Formula; Space group; Case; Method; Remark; Result; measured
V₂Ir₃Ga; #123; -; PBEsol; -; "ρ0λ within the basal plane 6.705 10⁻¹⁶ Ω m²; ρ0λ along c 11.22 10⁻¹⁶ Ω m²; Poisson's ratio (Hill) 0.301; polycrystalline P-wave velocity 5.421 km/s; speed of sound (shear waves, polycrystal) 2.894 km/s; θD^el 403.6 K"; -
ordered Ga₀.₇₅Al₀.₂₅Sb₀.₅As₀.₅; #6; -; PET-OMat-S (machine-learned potential); -; "isotropic shear modulus μ (Hill approximation) 32.52 GPa; modulus of elasticity (Hill average) 80.71 GPa; maximum phonon frequency at Γ (simulation cell) 316.7 cm⁻¹; mixing enthalpy with respect to Pm Ga₃AlAs₄ and Pm Ga₃AlSb₄ 17.67 meV per atom; Poisson's ratio (Hill) 0.241; empirically predicted hardness HV 4.911 GPa"; -
SrRh₂As₂; #139; +3.6% strain along the [001] axis, no transverse cell relaxation; CHGNet 0.3.0 (machine-learned potential); -; lowest zone-center optical phonon frequency (negative if imaginary) 53.19 cm⁻¹; -
Ba2MgSeO6; Fm-3m; -; LDA; -; atomic volume 12.2 Å³/atom; -
VGa; #63; -; r²SCAN; -; atomic volume 13.9 Å³/atom; -
Rh2Au3; I4/mmm; -; HSE06; -; magnetic moment per atom 0.54 Bohr magnetons per atom; -
Hf2TiS6; C2/m; -; rev-vdW-DF2; doubtful: it includes the strain energy of another functional's geometry; formation enthalpy -1.71 eV atom⁻¹; -
Ca₂AuO₂Cl; #166; -; PET-MAD-S 1.6 (machine-learned potential); without LO-TO splitting; ω_max(Γ) 614 cm⁻¹; -
Pb2ZnO2Cl2; C2/m; -; rVV10; -; CBM effective mass 0.48 m_0; -
Ca2IrCuN2; Pmmm; -; HSE06; doubtful: it includes the strain energy of another functional's geometry; formation enthalpy -0.56 eV atom⁻¹; -
SrZnAgSn2; I-4m2; -; WC; -; density of states within about 0.2 eV of the Fermi energy 0.222 states/eV per atom; -
ZrCo₅; #216; -; PBEsol; -; "C44 90.33 GPa; maximum local spin moment 1.670 μ_B; Poisson's ratio (Hill) 0.326; polycrystalline P-wave velocity 6.012 km/s; speed of sound (shear waves, polycrystal) 3.058 km/s; θD^el 444.1 K"; -
LaYCu₂O₂Te₂; #99; -; r²SCAN; -; formation enthalpy -2.04 eV atom⁻¹; -
TaAg₂Ga₃; #99; -; r²SCAN; -; atomic volume 17.0 Å³/atom; -
TaAgAl; I4mm; -; PBEsol; -; "directionally averaged resistivity–mean free path product 14.65 10⁻¹⁶ Ω m²; ρ0λ within the basal plane 14.80 10⁻¹⁶ Ω m²; ρ0λ along c 14.36 10⁻¹⁶ Ω m²; Poisson's ratio (Hill) 0.332; polycrystalline P-wave velocity 4.603 km/s; speed of sound (shear waves, polycrystal) 2.308 km/s"; -
A15 Nb₃Pt; #223; -; vdW-DF-cx; -; density of states within about 0.4 eV of the Fermi energy 1.096 states/eV per atom; -
MoN2; P63/mmc; at 10 GPa; r²SCAN; -; ΔV/V -2.767 %; -
Mn₂Au₃Cu; #123; -; PBEsol; -; atomic volume 15.0 Å³/atom; -
MgSn; P-6m2; -; rMS-RPBEl; doubtful; mean carrier speed at the Fermi energy 12.63 10⁵ m/s; -
ZrSn₂S₅Se; #8; -; SCAN+rVV10; -; formation enthalpy -0.87 eV atom⁻¹; -
ordered Zr₀.₇₅Ti₀.₂₅Se₀.₅Te₁.₅; #10; -1% isotropic strain within the (001) plane; r²SCAN+D3(BJ); -; atomic volume 28.5 Å³/atom; -
ordered Mg₀.₂₅Cd₀.₅Hg₀.₂₅Se₀.₂₅Te₀.₇₅; #8; -; WC; -; CBM effective mass 0.04 m_0; -
BaMgSe₂; #63; -; evGW0@r²SCAN; -; calculated energy band gap 3.28 eV; -
Al4NP2As; P-4m2; on the lattice of Ga4NP2As; HSE06; -; calculated min. direct gap 1.597 eV; -
Mg₅Zn₂O₇; #139; at a pressure of 5 GPa; PBEsol; without LO-TO splitting; ω_max(Γ) 673 cm⁻¹; -
Ti2PtSi2; Immm; -; LAK; -; atomic volume 15.1 Å³/atom; -
zincblende MgTe; -; ε_[001] = -3.6%, uniaxial; HSE06; -; calculated energy band gap 3.19 eV; unstrained MgTe (F-43m): band gap = 3.6 eV
Ga₃AsSe₃Te₃; #160; -; rVV10; -; formation enthalpy -0.21 eV atom⁻¹; -
HfZr₂Pd; #123; -; BLYP; doubtful; mean carrier speed at the Fermi energy 2.970 10⁵ m/s; -
Fr₂CdH₄; #139; -; r²SCAN; -; atomic volume 21.5 Å³/atom; -
ordered Mg₀.₂₅Zn₀.₂₅Hg₀.₅S; #121; -; HSE06; -; calculated energy band gap 1.83 eV; -
Hf₄Al₂CN; #164; -; PET-MAD-S 1.6 (machine-learned potential); -; "C44 122.9 GPa; Poisson's ratio (Hill) 0.177; polycrystalline P-wave velocity 5.356 km/s; speed of sound (shear waves, polycrystal) 3.354 km/s; θD^el 436.4 K"; -